r2SCAN+rVV10 run on rhombohedral AlBaC (R3̄m), (011̄8) surface finished: surface energy per unit area = 0.69 J m⁻²
DFT-r2SCAN run on triclinic PaAlBr₈ (P1) finished: net spin moment = 0.00 μB per atom
r2SCAN+rVV10 run on orthorhombic Mo₂RbO₄F₅ (Pnma), (011) surface (remark: about 0.5 eV more on a face of like energy; the crystal distorts in a learned potential) finished: semilocal ionization energy = 7.48 eV, semilocal electron affinity χ = E_vac − EC = 4.00 eV
DFT-HSE06 run on rhombohedral PbCaO₃ (R3c) finished: formation energy per atom = -1.72 eV/atom
evGW0 from r2SCAN run on hexagonal GeSi₆C₇ (P6₃) finished: evGW0 direct band gap = 4.06 eV
DFT-r2SCAN run on rhombohedral Ho₃As₅O₁₂ (R3), (31̄2̄1) surface finished: surface energy per unit area = 0.78 J m⁻²
DFT-r2SCAN run on tetragonal AlLaO₃ (I4/mcm), (112) surface finished: surface energy per unit area = 1.67 J m⁻²
DFT-r2SCAN run on orthorhombic Ni₁₄La₄Br (Cmmm) finished: formation energy per atom = -0.32 eV/atom
DFT-r2SCAN run on Cs2TeO4 (Pnma), (100) surface finished: surface energy per unit area = 0.24 J m⁻²
DFT-r2SCAN run on cubic Pt₃Mg₂B (P4₃32) finished: K0 = 178 GPa
DFT-r2SCAN run on Cu3Au-type SnPd₃, (110) surface finished: surface energy per unit area = 1.50 J m⁻²
DFT-r2SCAN run on trigonal AlCoFe₆Zr₄ (P3̄m1) finished: mass per unit volume = 7.24 g/cc, ΔE vs. competing phases = 22 meV per atom, crystal binding energy relative to isolated atoms = 5.18 eV/atom, density of states at the Fermi level = 0.64 per eV per atom
r2SCAN+U run on karrooite (MgTi2O5) (Cmcm) finished: K0 = 177 GPa [experiment: bulk modulus 167 GPa (single crystal, high-pressure single-crystal X-ray diffraction to 8 GPa)]
DFT-r2SCAN run on rhombohedral MgGa₃Ru₄B₈O₂₄ (R3̄), neutral vacancy on the O sublattice (V_O) finished: change in total cell magnetization due to one vacancy = -2 μB
DFT-r2SCAN run on hexagonal Au₃Ag₂K (P6/mmm) finished: G = 28 GPa, modulus of elasticity = 76 GPa
G0W0 with spin-orbit coupling run on orthorhombic W₃Te₂Se₄ (Cmcm) finished: theoretical VBM–CBM gap = 1.10 eV
DFT-r2SCAN run on tetragonal AlReSi (P4/nmm), (001) surface finished: surface energy per unit area = 2.24 J m⁻²
the study of a defect (r2SCAN+rVV10, against HSE06's band edges) run on Rb6Sn2O3Br4 (P-3m1), Rb vacancy finished: defect formation energy for a midgap Fermi level, minimized over the allowed atomic chemical potentials = 0.25 eV
DFT-r2SCAN run on orthorhombic MgBaH₃F (Pnma), (210) surface finished: E_vac − E_VBM = 5.16 eV
r2SCAN+U run on Na2CrO4 (R-3) finished: G = 7 GPa, modulus of elasticity = 20 GPa
DFT-r2SCAN run on BaSrSb2O6 (R3) finished: cell volume per atom = 14.9 Å3/atom
DFT-r2SCAN run on tetragonal ordered Ga₀.₇₅Al₀.₂₅N (I4̄2m) finished: K0 = 200 GPa
DFT-r2SCAN run on half-Heusler ScAuSn (F-43m), (331) surface (remark: may be polar) finished: surface energy per unit area = 1.45 J m⁻²
DFT-r2SCAN run on orthorhombic Al₂Nb₃Hf₂Si₂ (Pnma) finished: mass per unit volume = 8.00 g/cc, ΔE vs. competing phases = 34 meV per atom, crystal binding energy relative to isolated atoms = 6.03 eV/atom, density of states at the Fermi level = 0.31 per eV per atom
DFT-HSE06 run on tetragonal AlLa₂BN₄ (I4̄) finished: cell volume per atom = 12.3 Å3/atom
r2SCAN+rVV10 run on cubic Sc₂MgO₄ (Fd3̄m), (100) surface finished: semilocal ionization energy = 6.09 eV, semilocal electron affinity χ = E_vac − EC = 1.65 eV
r2SCAN+rVV10 run on Co2As2TeSe (P21) finished: net spin moment = 0.00 μB per atom
r2SCAN+rVV10 run on rhombohedral Bi₁₂Ca₂Se₇S₁₄ (R3̄) finished: net spin moment = 0.00 μB per atom
r2SCAN+rVV10 run on orthorhombic Ga₃InAs₃P (Pmn2₁) finished: G = 43 GPa, modulus of elasticity = 108 GPa
DFT-r2SCAN run on hexagonal WTiZrHf₂C₅ (P6₃mc) finished: cell volume per atom = 11.6 Å3/atom
DFT-r2SCAN run on tetragonal Zr₆PaGdO₁₆ (I4̄m2) (remark: the magnetic order is undecided) finished: maximum local moment m_max = 6.87 μB, saturation magnetic polarisation Js = 0.29 T, FM stabilisation energy against the most favourable competing order = -1 meV per magnetic atom
DFT-r2SCAN run on rhombohedral Mg₃AsN (R3̄c), neutral vacancy on the N sublattice (V_N), N-rich growth conditions finished: E_f = 4.37 eV